Mg2As2O7·2H2O (P21/c): theory against experiment

Volume. Measurements give 10.29 Å³/atom (296 K, diffraction). Calculations give 10.26 Å³/atom with r²SCAN.